Computed values

We ran PBEsol+D3 on an atomically thin sheet of In3GaTe4 (indium gallium telluride) and found that its electron affinity χ is 4.2 eV. When Gd2Ru3Si5 (gadolinium ruthenium silicide) in #72 is calculated with PBE+U, the cell volume per atom is 17 Å³ per atom. When SnF2Br2 in #65 is calculated with PET-OMAD-S+D3(BJ) (machine-learned potential) (remark: without LO-TO splitting), the maximum zone-center phonon frequency (no LO-TO splitting) is 426 1/cm. When TiSiC2 in Cm (+1.6% biaxial strain in the (001) plane) is calculated with DFT-LDA, the theoretical Eg is 0.9 eV. We ran GGA-PBEsol on Lu4PdCd intermetallic in #216 and found that its E_f is -0.4 eV/atom. When Sr2ZrTiO6 (strontium zirconium titanium oxide) in #87 is calculated with r²SCAN (remark: doubtful: it includes the strain energy of another functional's geometry), the E_f is -3.6 eV/atom. When Ag2HN in #160 is calculated with DFT-LDA (remark: doubtful: it includes the strain energy of another functional's geometry), the E_f is 0.6 eV/atom. We ran GGA-PBE on K2Sr2Si2O7 in #147 and found that its density is 3.021 g/cc, its ⟨dNN⟩ is 1.911 angstrom, its cell parameter a is 5.778 angstrom, its lattice parameter c is 8.014 angstrom and its avg. NN distance at the Sr site (3 neighbors) is 2.337 angstrom. We ran r²SCAN+D4 on S (sulphur) in #154 ((0001) plane strained biaxially by -0.75%) and found that its directionally averaged hole effective mass (harmonic mean) is 1.439 m_e, its strain energy Es is 0.314 meV/atom and its mean in-plane normal stress in the tension-positive convention is -0.188 GPa. We ran r²SCAN on HgZnS2 (mercury zinc sulfide) in #156 and found that its CBM effective mass is 0.09 m_e. We ran GGA-PBEsol on SnSi7C8 in #156 (ε_biax = +2.4% in the (0001) plane, all other strains zero) and found that its theoretical Eg is 1.0 eV. When Mg2ZrSnO6 (magnesium zirconium tin oxide) in #123 is calculated with AM05, the E_f is -2.0 eV/atom. When 2H-SnS2 in P-3m1 is calculated with PBE+D3(BJ), the C33 is 30.09 GPa, the C44 is 11.24 GPa and the Poisson's ratio (Voigt–Reuss–Hill average) is 0.232. When it is measured, the C33 is 39 GPa (2H (also labelled 1T), trigonal berndtite, single crystal, 295 K, rho*v_L^2 from time-domain Brillouin scattering velocity). When Nb3CO2 in #164 (lattice fixed to that of Nb3CN2) is calculated with GGA-PBEsol, the DOS near EF (about ±0.2 eV) is 0.401 states/eV per atom. We ran BLYP on Na6S5O in #157 (ε_biax = -1.5% in the (0001) plane, all other strains zero) and found that its strain energy Es is 2.099 meV/atom and its mean in-plane normal stress in the tension-positive convention is -0.980 GPa. We ran GGA-PBEsol on Tl3CeF6 in Fm-3m (at 0.5 GPa) and found that its magnetization M is 0.1 μ_B/atom.